Compound, Space group, Case, Method, Result, lab value
BaZr3O6, "R32, No. 155", -, DFT-PBEsol, a 5.973 Å; c 13.22 Å; theoretical density 6.183 g/cc; mean nearest-neighbour (NN) spacing 2.116 Å; distance from oxygen to the closest atom in its first coordination shell 2.037 Å; maximum first-shell bond length around oxygen 2.286 Å, -
LuNbO4 (lutetium niobate), "P2/c, No. 13", +0.75% isotropic strain within the (001) plane, DFT-r2SCAN, a 5.097 Å; unit-cell parameter b 5.403 Å; c 5.230 Å; theoretical density 7.689 g/cc; mean nearest-neighbour (NN) spacing 1.964 Å; distance from oxygen to the closest atom in its first coordination shell 1.862 Å, -
FeB-type titanium monosilicide, "Pnma, No. 62", +3% isotropic strain within the (100) plane, DFT-PBEsol, a 6.296 Å; unit-cell parameter b 3.730 Å; c 5.113 Å; theoretical density 4.202 g/cc; mean nearest-neighbour (NN) spacing 2.511 Å; distance from silicon to the closest atom in its first coordination shell 2.439 Å, "TiSi (Pnma): a = 6.55, b = 3.64, c = 4.99 Å (published cell of synthetic TiSi, on the paper's own axes); unstrained TiSi (FeB type, Pnma): density 4.34 g/cm³"
GeSi5C5Sn, P3m1, -, DFT-PBE, a 3.251 Å; c 16.77 Å; theoretical density 4.239 g/cc; mean nearest-neighbour (NN) spacing 1.953 Å; distance from germanium to the closest atom in its first coordination shell 2.312 Å; maximum first-shell bond length around germanium 2.420 Å, -
Cd2Hg2STe3, "Pm, No. 6", -2.4% isotropic strain within the (100) plane, DFT-PBEsol, a 6.531 Å; unit-cell parameter b 4.388 Å; c 8.803 Å; theoretical density 6.852 g/cc; mean nearest-neighbour (NN) spacing 2.666 Å; distance from mercury to the closest atom in its first coordination shell 2.569 Å, -
Cs4CoGe2O7, "P-1, No. 2", -, PBE+U, a 6.752 Å; unit-cell parameter b 7.726 Å; c 7.775 Å, -
TiNbSi4, "F222, No. 22", -0.75% isotropic strain within the (001) plane, DFT-PBEsol, a 4.741 Å; unit-cell parameter b 8.183 Å; c 8.608 Å; theoretical density 5.034 g/cc; mean nearest-neighbour (NN) spacing 2.535 Å; distance from titanium to the closest atom in its first coordination shell 2.560 Å, -
Zn2GeSiN4, P21, -1.5% biaxial strain in the (001) plane, DFT-PBEsol, a 5.265 Å; unit-cell parameter b 5.026 Å; c 6.401 Å; theoretical density 5.638 g/cc; mean nearest-neighbour (NN) spacing 1.834 Å; distance from germanium to the closest atom in its first coordination shell 1.838 Å, -
In2Ga2AlN5, "Imm2, No. 44", +2% isotropic strain within the (001) plane, DFT-PBEsol, a 3.349 Å; unit-cell parameter b 16.79 Å; c 4.575 Å; theoretical density 6.020 g/cc; mean nearest-neighbour (NN) spacing 1.977 Å; distance from aluminum to the closest atom in its first coordination shell 1.909 Å, -
α-lithium aluminum oxide, "R-3m, No. 166", P = 12 GPa, DFT-PBE, a 2.771 Å; c 13.83 Å; theoretical density 3.571 g/cc; mean nearest-neighbour (NN) spacing 1.937 Å; distance from aluminum to the closest atom in its first coordination shell 1.899 Å; maximum first-shell bond length around aluminum 1.899 Å, "LiAlO2 (α, R-3m) at ambient pressure: a = 2.799, c = 14.18 Å, density 3.41 g/cm³"
Ga3PSb2, "Imm2, No. 44", -2.4% isotropic strain within the (010) plane, DFT-r2SCAN, a 4.077 Å; unit-cell parameter b 12.69 Å; c 5.751 Å; theoretical density 5.398 g/cc; mean nearest-neighbour (NN) spacing 2.436 Å; distance from gallium to the closest atom in its first coordination shell 2.351 Å, -
Au9InSn2, P2, +3.6% biaxial strain in the (001) plane, DFT-r2SCAN, a 5.927 Å; unit-cell parameter b 5.374 Å; c 7.288 Å; theoretical density 15.32 g/cc; mean nearest-neighbour (NN) spacing 2.870 Å; distance from indium to the closest atom in its first coordination shell 2.892 Å, -